| crystal | symmetry | functional | remark | result | expt. |
|---|---|---|---|---|---|
| In₃CuK₂Se₆ | C2/c, #15 | revPBE+D3 | it relaxed far from the starting structure | a 11.426 Å; cell length b 11.434 Å; lattice constant c 21.210 Å; unit cell parameter beta 101.36 degrees | - |
| hexaindium heptasulfide (In₆S₇) | P2₁/m, #11 | rVV10 | - | V/N 24.2 Å³/atom | volume = 22.86 Å³/atom (diffraction) |